With r²SCAN+U, we obtain for Fe2O(PO4) in C2/c a max. atomic moment of 3.93 μ_B, a J_s of 0.00 T and an energy gain of the FM state over the most stable alternative spin configuration of -58 meV per magnetic atom. In experiments on Fe2O(PO4) (Pnma), the ordered moment is 4.22 μB (for Fe, the larger of two iron sites, at 12.1 K).
With r²SCAN+rVV10, we obtain for Th3AsSe2 in C2/c a volume per atom of 26 Å3/atom.
With r2SCAN, we obtain for BaZnGeSe4 in Ama2 a computed energy gap of 1.8 eV. Experiment gives it a band gap of 2.46 eV (powder).
With r2SCAN, we obtain for the (10-12) PtTi3N2 surface in P63/mmc a surface energy of 2.0 J/m2.
With r2SCAN, we obtain for the (0001) CaYIO6 surface in P-31c an ionization energy of 6.8 eV.
With r2SCAN, we obtain for YCu2Ga2 in P4/nmm a net spin moment of 0.0 Bohr magnetons per atom.
With r²SCAN+rVV10, we obtain for YAg4Cd8 in I4/mmm an elongation ratio of the Wulff shape of 1, a Wulff shape flatness of 1, an area fraction of the dominant facet family in the Wulff shape of 17 %, a mean specific surface energy of the Wulff polyhedron of 1.08 J/m2, a nanoparticle formation energy (size 5 nm) of 0.022 eV/atom and a particle sphericity from the Wulff construction of 0.98.
With RPBE, we obtain for PdAsS in P213 (remark: on (100)) an areal double-layer capacitance C_dl from DFT-RPBE of 13.0 μF/cm² and a potential of zero charge (RPBE) of 0.17 V.
Calculations on Bi12CuIn3O28 in C2 with HSE06 yield a computed energy gap of 1.7 eV.
With the study of adsorption in HSE06 (starting from r²SCAN+rVV10's structures), we obtain for the (010) Ag2HgSiTeS3 surface in Cm a CO adsorption energy (HSE06) of -0.25 eV.
With r2SCAN, we obtain for Sr6YAl(BO3)6 in R-3 a volume per atom of 12 Å3/atom.
Calculations on Zr3OsO in Cmcm with r2SCAN yield a mass density of 9.42 g/cc, a formation energy ΔE_cp relative to the most competing phases of 19 meV per atom, a cohesion energy of 7.03 eV/atom and an electronic DOS g(E_F) of 0.46 per eV per atom.
Calculations on the (101) surface of Ag2HgSnTeSe3 in P1 with r2SCAN yield a surface energy of 0.2 J/m2.
With RPBE, we obtain for the (100) Na2AgIn3 surface in Pmm2 (remark: relaxed again to an a axis 6% longer than its try's) a DFT (RPBE) adsorption energy for N* of 1.15 eV.
With r2SCAN, we obtain for Heusler Co2TiAl in Fm-3m a max. atomic moment of 1.11 μ_B, a J_s of 0.00 T, an abs(P(E_F)) of 0.00 % and an energy gain of the FM state over the most stable alternative spin configuration of -23 meV per magnetic atom. As measured, it has an ordered moment of 0.35 μB (for Co) and a saturation moment per atom of 0.185 μB (L2_1 Heusler).
With r2SCAN, we obtain for dilute-limit Yb incorporation in tetragonal pentatantalum trisilicide a dissolution energy of ytterbium of 0.53 eV, an E_sol(Yb) at the solubility limit of 1.62 eV and a lattice volume change per dissolved ytterbium atom of 6.8 Å^3.
Calculations on NaGaO2 (sodium gallate) in R-3m with RPA on RPBE's orbitals, for r²SCAN+rVV10's lowest face yield a surface energy in the random phase approximation of 0.72 J/m2.
Calculations on Bi3OTe3 in P63/m with r²SCAN+rVV10 yield an elongation ratio of the Wulff shape of 1, a Wulff shape flatness of 1.202, an area fraction of the dominant facet family in the Wulff shape of 52 %, a mean specific surface energy of the Wulff polyhedron of 0.34 J/m2, a nanoparticle formation energy (size 5 nm) of -0.304 eV/atom and a particle sphericity from the Wulff construction of 0.95.
Calculations on CaCu3Mn2Ru2O12 in Pn-3 with r2SCAN yield a computed energy gap of 0.0 eV.
Calculations on zircon-type thorium silicate with HSE06 yield a computed direct band gap of 7.09 eV, a mass density of 6.69 g/cc and a formation energy ΔE_cp relative to the most competing phases of -16 meV per atom. When it is measured, the density is 6.668 g/cm³ (thorite, X-ray).
Calculations on Hf7SiO16 in Pc with r2SCAN yield a mass density of 9.38 g/cc, a formation energy ΔE_cp relative to the most competing phases of 105 meV per atom and a cohesion energy of 7.55 eV/atom.
With r2SCAN, we obtain for the (10-10) Hf2TiN surface in P63/mmc (slab: large) a r²SCAN adsorption energy of H of -1.35 eV, a r²SCAN adsorption energy of S of -4.40 eV and an E_ads(H) − E_ads(S) (r2SCAN) of 3.06 eV.
Calculations on eta2-CuAl in C2/m with RPBE (remark: −1.10 eV and −1.57 eV on other faces) yield a DFT (RPBE) adsorption energy for O* of -1.47 eV.
With r2SCAN, we obtain for the (110) CaBeO2 surface in I-42d an ionization energy of 4.7 eV.
Calculations on the (101) La16IrSi11 surface in P-4 with r2SCAN yield a surface energy of 1.1 J/m2.
Calculations on YAlN2 in Pna21 with G₀W₀@r²SCAN yield a computed electronic energy gap E_g in the G0W0 approximation of 3.89 eV.
With r2SCAN, we obtain for LiCa26O27 in Fm-3m a volume per atom of 14 Å3/atom.
Calculations on interstitial He in Ti2SiC in P63/mmc with r2SCAN (remark: sensitive to the k-mesh) yield a binding energy of a single interstitial He atom of -3.07 eV.
Calculations on K3YF6 in P21/c with HSEsol yield a net spin moment of 0.0 Bohr magnetons per atom.
With r2SCAN, we obtain for the (10-11) surface of Nb3Mo3Al2 in R32 an E_ad (intact CH4, r2SCAN) of -0.29 eV.
With r²SCAN+rVV10, we obtain for Mg3CoCr8F48 in P-1 a volume per atom of 12 Å3/atom.
With HSE06+D3, we obtain for In2GeTe in I-42d a volume per atom of 31 Å3/atom.